Formula, Space group, Case, Method, Remark, Result, measured
IrIn3, Pnma, -, r2SCAN, -, shear modulus 41 GPa; Young's modulus 109 GPa, -
Rb2Pd(BrO3)6, R-3, -, HSE06, -, theoretical band gap 3.42 eV, -
Cs16OF15, R-3m, -, r2SCAN, -, energy of formation -2.67 eV per atom, -
Ca2SnBr6, R-3m, -, r2SCAN+rVV10, -, density 3.83 g/cm³; energy above competing phases 19 meV/atom; cohesive energy 3.66 eV/atom, -
Sc2ThN3, P-3m1, -, r2SCAN, -, shear modulus 116 GPa; Young's modulus 288 GPa, -
Hf6Ni8Be15, Fm-3m, -, PBEsol, -, volume 11.1 Å³ per atom, -
Li3Pu2Rh4, I4/mmm, -, r2SCAN, the magnetic order is undecided, largest atomic moment 4.27 μB; magnetisation 0.00 T; size of the spin polarisation at Fermi level 0.00 %; lead of parallel spins over the best other order -128 meV per magnetic atom, -
LaIr3Ge2, Imma, -, r2SCAN, -, volume 17.6 Å³ per atom, -
Zr3Tc, Immm, -, r2SCAN, -, net moment 0.00 μB per atom, -
potassium bismuth tungstate, C2/c, -, r2SCAN, -, bulk modulus 90 GPa, -
Al2Si2O7, C2/c, -, "derived from the study of a defect (r2SCAN, against HSE06's band edges), and from the study of self-trapping (r2SCAN, with the carrier's self-interaction removed)", -, cost of replacing a hole by a proton -1.28 eV, -
NaAgO, I4/mmm, -, HSE06, -, volume 17.4 Å³ per atom, volume = 17.43 Å³/atom (diffraction)
Sc3NiGe2, Pnma, -, r2SCAN, -, net moment 0.00 μB per atom, -
strontium zinc oxide, Pnma, S interstitial defect, r2SCAN, -, binding energy of one added S atom -1.72 eV; volume that one added S atom takes up 21.0 Å³; change of the cell's net moment with one S atom added 0.00 μB, -
La2AgN, Cmcm, -, r2SCAN, -, bulk modulus 72 GPa, -
Sr23Ca9O32, P4/mmm, -, r2SCAN0, -, net moment 0.00 μB per atom, -